Calculated properties

We ran r²SCAN+rVV10 on C$_4$H$_{12}$AlF$_5$N$_{10}$ (Fdd2) and found that its volume is 9 Å³/atom. As measured, it has a volume of 8.75 Å³/atom (293 K, diffraction). When FrUI6 (C2) is calculated with r²SCAN+U, the energy above hull is 53 meV/atom and the density is 4.59 g/cm³. When Si1 W2 (Fddd) is calculated with r2SCAN meta-GGA, the interband ε2 (0.5 eV) is 113, the interband ε2 (0.75 eV) is 71, the interband ε2 (1 eV) is 51, the interband ε2 (1.25 eV) is 38, the interband ε2 (1.5 eV) is 28 and the interband ε2 (2 eV) is 22. When bismuth triselenide (Bi$_2$Se$_3$) (C2/m) is calculated with r²SCAN+rVV10, the mean Bader basin volume (Bi) is 25.1 Å³ and the mean Bader basin volume (Se) is 31.2 Å³.